C10H22N4O10 (C2): calculated and measured properties

Volume. Measurements give 8.73 Å³/atom (130 K, diffraction). Calculations give 8.46 Å³/atom with r2SCAN+rVV10.